Relaxed structures from a DFT study of interstitial Ag in Dy2O3 (Ia-3)

They can include metastable forms and reference structures, such as a clean host or a free molecule. Learned potentials proposed many of the starting structures, and made any amorphous part.

A periodic cell (AgDy32O48, charge -3), relaxed in r2SCAN with forces of up to 0.21 eV/Å left:
81
Lattice="0 0 -10.5989 0 10.5989 0 10.5989 0 0" pbc="T T T"
Dy 2.66 8.284 -10.564
Dy 2.641 3.065 -10.546
O 9.052 9.268 -9.562
O 3.781 1.447 -9.507
O 6.804 3.956 -9.46
O 1.512 6.702 -9.505
O 6.383 6.835 -9.286
O 4.252 9.157 -9.257
O 9.539 1.523 -9.241
O 1.052 3.878 -9.202
O 6.617 1.099 -9.122
O 3.946 4.291 -9.083
O 9.241 6.391 -9.123
O 1.342 9.573 -9.104
Dy 5.298 2.683 -8.261
Dy 10.581 7.981 -8.279
Dy 2.957 0.046 -7.985
Dy 8.218 0.059 -8.005
Dy 7.627 5.352 -7.979
Dy 2.328 5.374 -7.926
Dy 10.559 2.691 -7.667
Dy 5.299 8 -7.69
O 1.323 1.105 -6.843
O 9.241 4.304 -6.81
O 3.935 6.437 -6.836
O 6.606 9.606 -6.776
O 6.372 3.811 -6.707
O 1.031 6.837 -6.675
O 9.482 9.149 -6.731
O 4.196 1.51 -6.58
O 3.778 9.246 -6.555
O 9.05 1.416 -6.414
O 1.482 3.97 -6.362
O 6.791 6.727 -6.434
Dy 2.578 2.391 -5.363
Dy 5.296 5.321 -5.387
Dy 10.515 0.028 -5.344
Dy 7.978 3.046 -5.336
Dy 0.007 5.362 -5.288
Dy 7.939 8.296 -5.337
Dy 2.772 7.761 -5.22
Dy 5.187 10.482 -5.204
O 3.825 3.981 -4.364
O 1.21 9.123 -4.427
O 9.097 6.688 -4.314
O 6.758 1.456 -4.233
O 1.001 1.429 -3.978
O 6.812 4.481 -4.045
O 4.324 6.682 -3.95
O 9.609 3.81 -3.923
O 6.494 9.121 -3.943
O 3.824 9.331 -3.928
O 1.383 6.372 -3.793
O 9.199 9.589 -3.826
Dy 10.492 7.908 -3.043
Dy 5.757 2.968 -2.834
Dy 2.25 10.225 -2.77
Dy 7.601 0.034 -2.665
Dy 3.02 5.327 -2.694
Ag 3.329 2.009 -2.623
Dy 8.251 5.227 -2.529
Dy 5.152 8.117 -2.44
Dy 0.041 2.639 -2.29
O 6.674 6.523 -1.578
O 9.227 1.057 -1.524
O 1.418 4.292 -1.5
O 6.368 1.447 -1.376
O 4.218 3.889 -1.373
O 9.529 6.803 -1.362
O 0.972 9.022 -1.368
O 3.808 9.574 -1.321
O 3.784 6.713 -1.101
O 6.725 9.302 -1.064
O 9.316 3.926 -0.95
O 1.411 1.425 -0.91
Dy 5.22 0.09 -0.062
Dy 7.88 2.451 -0.112
Dy 5.44 5.288 -0.144
Dy 7.903 7.688 -0.066
Dy 10.563 0.038 -0.011
Dy 0.049 5.37 -0.019

A periodic cell (AgDy32O48, charge -3, atomic moments summing to 1.3 μB), relaxed in r2SCAN with forces of up to 0.26 eV/Å left:
81
Lattice="0 0 -10.5989 0 10.5989 0 10.5989 0 0" pbc="T T T"
Dy 0.014 5.374 -10.584
Dy 2.651 8.287 -10.568
Dy 2.634 3.098 -10.519
O 9.052 9.28 -9.579
O 3.787 1.464 -9.502
O 6.8 3.963 -9.52
O 1.492 6.714 -9.496
O 9.524 1.533 -9.251
O 6.354 6.839 -9.289
O 4.254 9.175 -9.264
O 1.029 3.885 -9.181
O 6.624 1.105 -9.131
O 3.951 4.322 -9.077
O 9.211 6.425 -9.113
O 1.34 9.588 -9.102
Dy 5.294 2.683 -8.26
Dy 10.58 7.987 -8.274
Dy 8.212 0.044 -8.005
Dy 2.958 0.069 -7.973
Dy 7.631 5.346 -7.994
Dy 2.316 5.386 -7.916
Dy 10.567 2.683 -7.655
Dy 5.297 8.017 -7.691
O 1.322 1.108 -6.822
O 9.252 4.298 -6.808
O 3.944 6.442 -6.842
O 6.608 9.604 -6.772
O 6.398 3.821 -6.733
O 1.021 6.821 -6.663
O 9.46 9.128 -6.741
O 4.195 1.519 -6.561
O 3.774 9.249 -6.558
O 6.82 6.733 -6.459
O 9.042 1.402 -6.423
O 1.5 3.963 -6.39
Dy 10.514 0.001 -5.356
Dy 7.977 3.034 -5.354
Dy 5.331 5.341 -5.401
Dy 2.546 2.431 -5.283
Dy 7.946 8.28 -5.331
Dy 0.065 5.3 -5.239
Dy 2.773 7.747 -5.219
Dy 5.182 10.478 -5.209
O 4.016 3.921 -4.402
O 1.211 9.101 -4.441
O 9.102 6.657 -4.277
O 6.757 1.444 -4.235
O 0.958 1.3 -3.952
O 6.824 4.469 -4.032
O 4.312 6.651 -3.951
O 9.551 3.784 -3.923
O 6.493 9.105 -3.943
O 3.826 9.311 -3.935
O 1.395 6.4 -3.781
O 9.193 9.566 -3.829
Dy 10.506 7.913 -3.037
Dy 5.73 2.957 -2.876
Dy 2.982 5.221 -2.759
Dy 2.249 10.21 -2.791
Dy 7.615 0.031 -2.67
Ag 3.258 2.033 -2.581
Dy 8.269 5.268 -2.573
Dy 5.126 8.101 -2.45
Dy 0.141 2.705 -2.345
O 6.662 6.477 -1.565
O 9.252 1.077 -1.548
O 6.415 1.494 -1.376
O 4.258 3.884 -1.367
O 1.415 4.389 -1.364
O 9.508 6.819 -1.361
O 0.971 9.037 -1.369
O 3.805 9.561 -1.327
O 3.768 6.694 -1.087
O 6.711 9.307 -1.078
O 9.264 3.947 -1.002
O 1.422 1.464 -0.883
Dy 5.2 0.115 -0.092
Dy 7.938 2.412 -0.081
Dy 5.369 5.337 -0.118
Dy 7.888 7.696 -0.065
Dy 10.573 0.051 -0.038

A periodic cell (AgDy32O48, charge -2, atomic moments summing to 0.7 μB), relaxed in r2SCAN with forces of up to 0.32 eV/Å left:
81
Lattice="0 0 -10.5989 0 10.5989 0 10.5989 0 0" pbc="T T T"
Dy 2.656 8.295 -10.558
Dy 2.638 3.072 -10.532
O 9.056 9.269 -9.573
O 3.785 1.456 -9.509
O 6.798 3.966 -9.512
O 1.497 6.7 -9.521
O 6.362 6.839 -9.283
O 4.262 9.168 -9.259
O 9.528 1.525 -9.246
O 1.036 3.875 -9.203
O 6.634 1.101 -9.121
O 3.941 4.312 -9.08
O 9.227 6.393 -9.137
O 1.343 9.578 -9.106
Dy 5.3 2.684 -8.275
Dy 10.579 7.98 -8.286
Dy 2.962 0.048 -7.984
Dy 8.222 0.038 -7.992
Dy 7.623 5.354 -7.987
Dy 2.309 5.384 -7.923
Dy 10.564 2.685 -7.655
Dy 5.298 8.007 -7.683
O 1.333 1.109 -6.838
O 9.24 4.303 -6.82
O 3.932 6.433 -6.835
O 6.612 9.6 -6.764
O 6.376 3.82 -6.723
O 1.019 6.832 -6.677
O 9.49 9.145 -6.728
O 4.208 1.516 -6.586
O 3.782 9.248 -6.553
O 9.051 1.41 -6.413
O 1.494 3.963 -6.352
O 6.799 6.723 -6.431
Dy 7.973 3.041 -5.356
Dy 5.298 5.328 -5.391
Dy 10.527 0.027 -5.345
Dy 2.598 2.382 -5.348
Dy 0.014 5.353 -5.298
Dy 7.95 8.291 -5.337
Dy 2.773 7.757 -5.223
Dy 5.188 10.482 -5.205
O 1.22 9.124 -4.426
O 3.863 3.957 -4.337
O 9.09 6.669 -4.281
O 6.75 1.458 -4.228
O 1.016 1.435 -3.972
O 6.801 4.457 -4.026
O 9.59 3.801 -3.934
O 4.321 6.674 -3.946
O 6.502 9.117 -3.946
O 3.833 9.321 -3.93
O 1.383 6.361 -3.794
O 9.205 9.593 -3.823
Dy 10.508 7.917 -3.045
Dy 5.728 2.955 -2.848
Dy 2.267 10.225 -2.78
Dy 7.604 0.033 -2.668
Dy 3.022 5.324 -2.689
Ag 3.287 2.001 -2.574
Dy 8.262 5.273 -2.581
Dy 5.148 8.123 -2.448
Dy 0.036 2.641 -2.3
O 6.663 6.469 -1.562
O 9.235 1.065 -1.522
O 1.406 4.286 -1.496
O 6.407 1.495 -1.365
O 4.246 3.896 -1.361
O 9.519 6.806 -1.377
O 0.982 9.03 -1.376
O 3.812 9.571 -1.323
O 3.78 6.712 -1.082
O 6.723 9.302 -1.077
O 9.246 3.94 -0.997
O 1.422 1.435 -0.921
Dy 5.218 0.1 -0.073
Dy 7.922 2.407 -0.056
Dy 5.378 5.334 -0.097
Dy 7.897 7.684 -0.066
Dy 10.58 0.029 -0.019
Dy 0.03 5.364 -0.018

A periodic cell (AgDy32O48, atomic moments summing to 0.8 μB), relaxed in r2SCAN with forces of up to 0.16 eV/Å left:
81
Lattice="0 0 -10.5989 0 10.5989 0 10.5989 0 0" pbc="T T T"
Dy 7.948 7.62 -10.593
Dy 0.047 0.048 -10.533
O 3.938 1.377 -9.7
O 6.803 3.922 -9.553
O 1.478 6.701 -9.561
O 9.114 9.24 -9.546
O 9.518 1.502 -9.188
O 0.887 3.939 -9.213
O 6.342 6.792 -9.222
O 4.268 9.06 -9.218
O 6.702 1.019 -9.101
O 3.917 4.302 -9.129
O 9.208 6.362 -9.096
O 1.391 9.515 -9.08
Dy 5.368 2.625 -8.321
Dy 10.575 7.957 -8.282
Ag 2.466 2.463 -8.152
Dy 7.599 5.307 -7.948
Dy 2.254 5.362 -7.95
Dy 3.017 10.453 -7.929
Dy 8.279 10.57 -7.928
Dy 10.466 2.643 -7.556
Dy 5.307 7.911 -7.586
O 9.181 4.274 -6.762
O 3.9 6.332 -6.787
O 6.662 9.527 -6.786
O 4.308 1.443 -6.665
O 6.331 3.795 -6.679
O 1.024 6.805 -6.659
O 1.365 0.888 -6.639
O 9.532 9.082 -6.645
O 9.058 1.36 -6.313
O 1.449 3.925 -6.272
O 6.781 6.65 -6.33
O 3.82 9.18 -6.303
Dy 7.913 2.994 -5.277
Dy 5.271 5.272 -5.31
Dy 10.575 5.302 -5.277
Dy 2.63 7.599 -5.277
Dy 7.938 8.267 -5.277
Dy 5.307 10.577 -5.28
Dy 2.622 2.255 -5.231
Dy 10.566 10.575 -5.246
O 3.794 3.902 -4.254
O 6.794 1.359 -4.237
O 9.089 6.663 -4.233
O 1.483 9.21 -4.221
O 1.019 1.479 -3.88
O 9.526 3.796 -3.921
O 4.248 6.782 -3.931
O 6.345 9.089 -3.916
O 3.921 1.027 -3.782
O 6.65 4.251 -3.803
O 1.359 6.345 -3.79
O 9.205 9.514 -3.763
Dy 5.306 2.631 -2.989
Dy 10.586 7.949 -2.96
Dy 2.994 5.309 -2.677
Dy 8.266 5.301 -2.642
Dy 2.302 10.576 -2.629
Dy 7.618 10.585 -2.633
Dy 10.568 2.652 -2.306
Dy 5.3 7.939 -2.313
O 9.239 1.035 -1.465
O 1.357 4.272 -1.529
O 6.662 6.346 -1.49
O 3.935 9.534 -1.496
O 6.36 1.486 -1.372
O 4.277 3.823 -1.407
O 9.514 6.816 -1.374
O 1.037 9.115 -1.34
O 1.499 1.392 -1.07
O 3.794 6.66 -1.052
O 6.812 9.206 -1.065
O 9.083 3.934 -1.046
Dy 2.649 3.023 -0.15
Dy 7.955 2.299 -0.004
Dy 5.3 5.306 -0.001
Dy 10.574 5.336 -0.015
Dy 2.651 8.28 -0.01
Dy 5.334 10.568 -0.004

A periodic cell (AgDy32O48, charge -1), relaxed in r2SCAN with forces of up to 0.11 eV/Å left:
81
Lattice="0 0 -10.5989 0 10.5989 0 10.5989 0 0" pbc="T T T"
Dy 10.55 5.337 -10.595
Dy 7.8 7.726 -10.506
Dy 5.378 10.441 -10.499
O 9.353 9.099 -9.72
O 6.695 3.921 -9.608
O 1.471 6.667 -9.572
O 3.848 1.416 -9.517
O 9.551 1.412 -9.244
O 0.989 3.789 -9.232
O 3.783 4.394 -9.224
O 6.253 6.643 -9.218
O 4.071 9.088 -9.217
O 6.736 9.288 -9.21
O 9.19 6.335 -9.077
O 1.369 9.585 -9.102
Dy 0.051 7.914 -8.331
Dy 4.945 2.874 -8.202
Dy 8.316 10.177 -8.07
Dy 7.555 5.303 -7.968
Dy 2.965 0.015 -7.949
Dy 2.262 5.338 -7.939
Ag 7.361 1.963 -7.785
Dy 5.436 8.103 -7.733
Dy 10.563 2.615 -7.592
O 1.338 1.042 -6.783
O 9.19 4.255 -6.775
O 3.915 6.336 -6.813
O 1.056 6.802 -6.67
O 9.591 9.011 -6.656
O 4.127 1.586 -6.647
O 6.266 3.888 -6.637
O 6.761 9.558 -6.605
O 6.816 6.699 -6.354
O 3.858 9.288 -6.364
O 1.463 3.929 -6.347
O 9.148 1.42 -6.209
Dy 5.358 0.096 -5.356
Dy 2.599 2.337 -5.252
Dy 10.582 5.332 -5.306
Dy 5.288 5.385 -5.297
Dy 2.684 7.654 -5.349
Dy 10.583 10.594 -5.297
Dy 7.952 3.066 -5.195
Dy 7.928 8.287 -5.234
O 3.801 3.952 -4.255
O 1.522 9.242 -4.264
O 6.788 1.45 -4.196
O 9.103 6.667 -4.224
O 4.222 6.837 -3.951
O 1.026 1.484 -3.905
O 9.566 3.854 -3.888
O 6.301 9.166 -3.946
O 3.936 1.083 -3.794
O 6.654 4.301 -3.75
O 1.367 6.362 -3.835
O 9.23 9.553 -3.782
Dy 5.282 2.666 -2.951
Dy 0.007 7.954 -2.979
Dy 2.349 0.001 -2.663
Dy 7.61 0.035 -2.663
Dy 2.962 5.327 -2.676
Dy 8.281 5.367 -2.601
Dy 5.28 7.994 -2.354
Dy 0.003 2.662 -2.319
O 9.237 1.088 -1.511
O 1.342 4.28 -1.505
O 6.637 6.395 -1.508
O 4.194 3.804 -1.401
O 9.556 6.814 -1.369
O 1.082 9.124 -1.413
O 3.958 9.573 -1.447
O 6.36 1.491 -1.261
O 6.799 9.223 -1.237
O 1.526 1.388 -1.085
O 3.767 6.694 -1.102
O 9.081 3.943 -1.031
Dy 5.269 5.311 -0.063
Dy 0.043 0.004 -0.033
Dy 7.973 2.364 -0.031
Dy 2.604 3.011 -0.041
Dy 2.626 8.284 -0.025

A periodic cell (AgDy64O96, charge +1), relaxed in r2SCAN:
161
Lattice="-10.5989 -10.5989 0 -10.5989 0 -10.5989 0 -10.5989 -10.5989" pbc="T T T"
O -12.08 -11.956 -20.168
O -14.869 -14.418 -19.84
O -17.273 -16.937 -19.705
Dy -13.616 -16.036 -18.556
Ag -13.242 -13.255 -18.542
Dy -12.883 -10.465 -18.54
Dy -16.032 -13.257 -18.183
Dy -10.576 -7.929 -18.197
O -17.301 -14.872 -17.374
O -14.541 -11.629 -17.38
O -9.225 -9.56 -17.391
O -16.945 -19.705 -17.268
O -14.861 -17.424 -17.268
O -11.628 -12.08 -17.255
O -19.697 -17.274 -16.938
O -14.418 -14.542 -16.926
O -12.075 -9.197 -16.925
Dy -13.245 -18.221 -15.881
Dy -15.907 -15.915 -15.883
Dy -10.61 -15.887 -15.91
Dy -18.569 -13.6 -15.876
Dy -10.583 -10.59 -15.882
Dy -7.944 -8.296 -15.893
Dy -13.257 -12.882 -15.761
O -14.404 -19.829 -14.85
O -14.406 -9.224 -14.859
O -17.394 -17.278 -14.846
O -12.102 -14.516 -14.835
O -9.099 -11.97 -14.847
O -11.641 -17.383 -14.535
O -16.937 -14.406 -14.524
O -14.873 -12.074 -14.495
O -9.547 -9.103 -14.519
O -11.638 -6.8 -14.523
O -14.527 -16.95 -14.399
O -19.823 -14.859 -14.397
O -9.235 -14.857 -14.413
O -11.968 -11.636 -14.372
O -6.669 -9.556 -14.4
Dy -15.898 -18.556 -13.582
Dy -10.582 -13.253 -13.576
Dy -2.99 -10.596 -13.257
Dy -12.898 -5.322 -13.269
Dy -18.201 -15.903 -13.244
Dy -12.908 -15.901 -13.24
Dy -13.6 -10.576 -13.228
Dy -8.282 -10.6 -13.241
Dy -10.6 -18.54 -12.916
Dy -15.905 -13.251 -12.893
Dy -5.316 -13.245 -12.921
Dy -10.595 -7.954 -12.902
O -11.97 -20.146 -12.099
O -9.23 -16.941 -12.097
O -14.524 -14.85 -12.097
O -17.274 -11.638 -12.1
O -6.664 -11.641 -12.085
O -11.969 -9.553 -12.092
O -9.219 -6.351 -12.094
O -11.643 -14.4 -11.967
O -20.159 -12.091 -11.974
O -9.551 -12.093 -11.967
O -14.859 -9.098 -11.974
O -4.258 -9.114 -11.963
O -6.342 -6.798 -11.968
O -11.625 -3.823 -12.001
O -6.8 -14.527 -11.65
O -3.796 -11.981 -11.662
O -12.094 -17.267 -11.647
O -17.391 -14.528 -11.645
O -14.403 -11.966 -11.639
O -9.101 -9.229 -11.641
O -12.091 -6.674 -11.638
Dy -13.24 -3.016 -10.732
Dy -7.955 -18.201 -10.604
Dy -15.891 -15.898 -10.598
Dy -10.6 -15.891 -10.599
Dy -13.249 -13.588 -10.593
Dy -18.527 -12.897 -10.622
Dy -7.958 -12.908 -10.602
Dy -15.898 -10.599 -10.599
Dy -10.599 -10.6 -10.592
Dy -5.289 -10.61 -10.588
Dy -13.247 -8.305 -10.606
Dy -2.654 -8.276 -10.616
Dy -7.942 -7.616 -10.598
Dy -10.583 -5.315 -10.608
O -9.101 -14.524 -9.55
O -12.095 -11.97 -9.554
O -17.4 -9.224 -9.56
O -6.785 -9.234 -9.557
O -14.423 -6.703 -9.573
O -3.801 -6.668 -9.556
O -9.073 -3.93 -9.561
O -9.553 -17.391 -9.229
O -14.854 -14.402 -9.228
O -16.938 -12.094 -9.231
O -6.362 -12.102 -9.217
O -11.648 -9.101 -9.225
O -1.038 -9.074 -9.23
O -9.548 -6.799 -9.228
O -11.97 -14.854 -9.103
O -9.23 -11.643 -9.101
O -14.531 -9.559 -9.104
O -3.918 -9.536 -9.096
O -6.668 -6.347 -9.104
O -11.956 -4.269 -9.119
O -9.196 -1.026 -9.124
Dy -10.604 -13.249 -8.289
Dy -15.922 -7.97 -8.301
Dy -5.303 -7.94 -8.29
Dy -10.462 -2.641 -8.316
Dy -8.304 -15.905 -7.951
Dy -7.622 -10.582 -7.953
Dy -18.193 -10.592 -7.947
Dy -12.909 -10.604 -7.949
Dy -8.276 -5.316 -7.945
Dy -2.989 -5.294 -7.949
Dy -10.596 -7.958 -7.609
Dy -5.294 -2.65 -7.61
O -14.527 -11.643 -6.795
O -9.23 -9.551 -6.795
O -11.981 -6.363 -6.803
O -1.368 -6.339 -6.795
O -6.668 -4.256 -6.797
O -9.559 -14.403 -6.667
O -11.644 -12.095 -6.671
O -6.351 -9.099 -6.671
O -4.251 -6.797 -6.674
O -9.535 -3.796 -6.682
O -6.824 -11.968 -6.338
O -12.097 -9.23 -6.343
O -9.114 -6.663 -6.341
O -3.804 -3.928 -6.344
O -6.797 -1.374 -6.348
Dy -13.249 -12.909 -5.305
Dy -10.606 -10.598 -5.301
Dy -5.316 -10.583 -5.291
Dy -7.957 -8.282 -5.3
Dy -2.652 -7.594 -5.293
Dy -5.3 -5.298 -5.306
Dy -0.001 -5.299 -5.3
Dy -7.941 -2.99 -5.296
Dy -5.299 -0.007 -5.299
O -9.106 -11.969 -4.254
O -6.798 -6.668 -4.257
O -1.495 -3.932 -4.26
O -9.557 -9.1 -3.931
O -6.348 -3.805 -3.931
O -4.256 -1.498 -3.931
O -11.973 -11.647 -3.802
O -6.679 -9.547 -3.805
O -3.929 -6.345 -3.807
Dy -10.592 -13.246 -3.005
Dy -5.304 -7.944 -2.997
Dy -8.296 -10.594 -2.655
Dy -7.616 -5.298 -2.658
O -3.93 -4.262 -1.525
O -6.352 -6.795 -1.38
O -9.104 -9.219 -1.053
Dy -10.591 -10.582 -0.016
Dy -5.315 -5.308 -0.016

A periodic cell (AgDy64O96, charge +3, atomic moments summing to 1.8 μB), relaxed in r2SCAN:
161
Lattice="-10.5989 -10.5989 0 -10.5989 0 -10.5989 0 -10.5989 -10.5989" pbc="T T T"
O -12.169 -11.985 -20.043
O -14.743 -14.328 -19.811
O -17.262 -16.916 -19.713
Dy -13.587 -16.105 -18.559
Ag -13.249 -13.249 -18.548
Dy -12.91 -10.392 -18.537
Dy -16.105 -13.261 -18.21
Dy -10.57 -7.924 -18.192
O -14.512 -11.755 -17.469
O -17.285 -14.887 -17.372
O -9.236 -9.581 -17.383
O -16.95 -19.696 -17.275
O -14.846 -17.41 -17.271
O -11.754 -12.169 -17.285
O -14.328 -14.512 -17.053
O -19.7 -17.279 -16.939
O -12.073 -9.212 -16.91
Dy -13.235 -18.233 -15.872
Dy -15.921 -15.94 -15.87
Dy -18.573 -13.605 -15.87
Dy -10.571 -10.576 -15.856
Dy -7.944 -8.298 -15.903
Dy -13.26 -12.911 -15.692
O -14.407 -19.823 -14.851
O -17.38 -17.263 -14.873
O -9.108 -11.969 -14.854
O -14.414 -9.236 -14.88
O -12.109 -14.533 -14.829
O -11.639 -17.391 -14.531
O -16.917 -14.414 -14.535
O -14.887 -12.073 -14.512
O -9.574 -9.117 -14.534
O -11.64 -6.797 -14.518
O -14.528 -16.943 -14.408
O -19.817 -14.858 -14.4
O -9.231 -14.859 -14.405
O -11.972 -11.652 -14.387
O -6.68 -9.544 -14.403
Dy -15.9 -18.557 -13.584
Dy -10.573 -13.262 -13.564
Dy -2.986 -10.588 -13.272
Dy -12.893 -5.328 -13.273
Dy -18.199 -15.894 -13.243
Dy -12.912 -15.909 -13.225
Dy -13.604 -10.571 -13.224
Dy -8.284 -10.597 -13.239
Dy -10.597 -18.539 -12.913
Dy -15.906 -13.252 -12.888
Dy -5.325 -13.235 -12.933
Dy -10.603 -7.954 -12.899
O -11.97 -20.154 -12.089
O -9.219 -16.954 -12.094
O -14.527 -14.85 -12.098
O -17.279 -11.64 -12.097
O -6.667 -11.639 -12.092
O -11.975 -9.547 -12.101
O -9.235 -6.324 -12.081
O -11.639 -14.409 -11.966
O -20.18 -12.084 -11.962
O -9.552 -12.09 -11.974
O -14.857 -9.101 -11.979
O -4.26 -9.106 -11.967
O -6.355 -6.795 -11.979
O -11.611 -3.825 -11.985
O -17.4 -14.522 -11.65
O -3.789 -11.964 -11.668
O -9.104 -9.218 -11.654
O -12.09 -17.273 -11.646
O -6.79 -14.528 -11.643
O -14.405 -11.966 -11.648
O -12.083 -6.663 -11.617
Dy -13.237 -2.988 -10.805
Dy -7.955 -18.199 -10.594
Dy -15.894 -15.894 -10.597
Dy -10.601 -15.894 -10.595
Dy -13.245 -13.585 -10.593
Dy -18.523 -12.893 -10.627
Dy -7.973 -12.912 -10.61
Dy -15.896 -10.602 -10.596
Dy -10.603 -10.601 -10.595
Dy -5.305 -10.593 -10.604
Dy -13.245 -8.309 -10.607
Dy -2.663 -8.265 -10.625
Dy -7.94 -7.614 -10.601
Dy -10.557 -5.327 -10.621
O -9.1 -14.527 -9.551
O -12.095 -11.967 -9.554
O -17.396 -9.218 -9.558
O -6.793 -9.231 -9.559
O -14.424 -6.686 -9.588
O -3.81 -6.667 -9.559
O -9.088 -3.926 -9.546
O -9.547 -17.4 -9.222
O -14.853 -14.402 -9.231
O -16.948 -12.092 -9.232
O -6.369 -12.109 -9.234
O -11.647 -9.1 -9.228
O -1.053 -9.088 -9.226
O -9.555 -6.79 -9.228
O -11.967 -14.853 -9.102
O -9.231 -11.639 -9.11
O -14.531 -9.549 -9.106
O -3.935 -9.53 -9.088
O -6.674 -6.346 -9.107
O -9.212 -1.012 -9.125
O -11.985 -4.144 -9.028
Dy -10.604 -13.245 -8.286
Dy -15.927 -7.974 -8.305
Dy -5.311 -7.926 -8.286
Dy -10.392 -2.638 -8.287
Dy -8.309 -15.906 -7.952
Dy -7.634 -10.573 -7.963
Dy -2.987 -5.295 -7.952
Dy -18.188 -10.591 -7.946
Dy -12.912 -10.604 -7.946
Dy -8.264 -5.325 -7.936
Dy -10.587 -7.972 -7.612
Dy -5.295 -2.653 -7.612
O -14.53 -11.644 -6.796
O -9.224 -9.552 -6.791
O -11.964 -6.369 -6.81
O -1.367 -6.349 -6.792
O -6.667 -4.259 -6.788
O -9.549 -14.406 -6.666
O -11.644 -12.095 -6.667
O -6.343 -9.108 -6.67
O -4.252 -6.798 -6.67
O -9.53 -3.789 -6.664
O -6.81 -11.972 -6.352
O -12.088 -9.232 -6.34
O -9.106 -6.667 -6.339
O -3.803 -3.932 -6.345
O -6.798 -1.371 -6.348
Dy -10.602 -15.896 -5.302
Dy -13.252 -12.912 -5.305
Dy -10.603 -10.603 -5.301
Dy -5.341 -10.571 -5.277
Dy -7.958 -8.284 -5.297
Dy -2.653 -7.589 -5.292
Dy -10.593 -5.305 -5.294
Dy -5.295 -5.298 -5.304
Dy -7.926 -2.986 -5.288
Dy -5.298 -0.005 -5.304
O -9.097 -11.975 -4.248
O -6.795 -6.68 -4.244
O -1.493 -3.932 -4.25
O -9.543 -9.104 -3.919
O -6.346 -3.809 -3.924
O -4.259 -1.489 -3.932
O -11.97 -11.647 -3.801
O -6.664 -9.574 -3.818
O -3.923 -6.351 -3.798
Dy -10.591 -13.246 -3.01
Dy -5.295 -7.944 -2.999
Dy -8.298 -10.603 -2.655
Dy -7.614 -5.302 -2.659
O -3.927 -4.247 -1.511
O -6.324 -6.782 -1.364
O -9.117 -9.234 -1.025
Dy -10.576 -10.557 -0.028
Dy -5.327 -5.322 -0.042
